| compound | symmetry | case | method | remark | result | experiment |
|---|---|---|---|---|---|---|
| InAuSn | I4/mmm | - | GGA-PBEsol | - | volume 22.6 Å³ per atom | - |
| ZnCN2 | P63/mmc | - | PET-OMat-S (machine-learned potential) | - | lowest optical phonon at the zone centre (negative if imaginary) 47.22 cm⁻¹ | - |
| GaPt$_2$PdSc$_4$ | R-3m, rhombohedral | - | MACE-MPA-0 (machine-learned potential) | - | energy of formation -1.01 eV per atom | - |
| NiPd$_2$CoFe$_4$ | P4/mmm, tetragonal | - | EAM (force field) | without LO-TO splitting | top optical phonon 257 cm⁻¹ | - |
| AuHgNi$_{10}$ | C2/m, monoclinic | - | HSE12s | doubtful: the cells may be in different spin or electronic states, so their differences needn't come from the stated change | density of states within about 0.4 eV of the Fermi level 0.223 states/eV per atom; spin polarisation near the Fermi level -10.95 %; largest spin moment on one atom 1.076 μB | - |
| CoCl$_3$ | R-3, rhombohedral | - | vdW-DF2 | - | bulk modulus 26 GPa | - |
| TaTi3C2Ge2 | Pmm2 | - | MS0 | - | volume 14.2 Å³ per atom | - |
| FrRb2TaTe4 | P-42m | P222 order with 67% unlike pairs | GGA-PBEsol | - | volume 44.0 Å³ per atom | - |
| C$_2$ZnN$_2$ | I-42d, tetragonal | at the lattice parameters of C$_2$HgN$_2$ | RS-DDH | - | theoretical band gap 9.79 eV | - |
| AlB$_3$P$_3$As | Cm, monoclinic | - | HSE | - | theoretical band gap 1.24 eV | - |
| cubic PbCsCl$_3$ | - | biaxially strained by +0.5% in the (001) plane | r²SCAN | - | theoretical smallest direct gap 2.478 eV | - |
| C$_4$H$_{12}$Cl$_2$CoN$_{20}$ | P4nc, tetragonal | P = 8 GPa | HSE | - | volume 8.4 Å³ per atom | C4H12Cl2CoN20 (P4nc) at ambient pressure: volume = 10.23 Å³/atom (153 K, diffraction) |
| Zr5VC6 | C2/m | -0.75% biaxial strain in the (001) plane | GGA-PBEsol | - | density of states within about 0.4 eV of the Fermi level 0.280 states/eV per atom; energy relative to the unstrained cell 2.461 meV/atom; mean in-plane stress, positive in tension -3.958 GPa | - |
| Cr | Im-3m | - | GGA-PBEsol | - | density of states within about 0.2 eV of the Fermi level 0.696 states/eV per atom; mean Fermi velocity 5.399 10⁵ m/s; shear modulus (Hill average) 134.7 GPa; Young's modulus (Hill average) 349.1 GPa; elastic constant C11 540.6 GPa; elastic constant C12 157.5 GPa | shear modulus = 117 GPa (bcc), Young's modulus = 279 GPa (bcc), C11 = 346 GPa (single crystal), C12 = 67.8 GPa (single crystal, 293 K) |
| Ni$_8$IrTa$_2$ | C2/m, monoclinic | under biaxial strain of +1.5% in the (001) plane, other dimensions fixed | r²SCAN+rVV10 | - | density of states within about 0.4 eV of the Fermi level 1.014 states/eV per atom | - |
| InHf$_4$MgC$_2$ | P-6m2, hexagonal | - | GGA-PBEsol | - | energy of formation -0.65 eV per atom | - |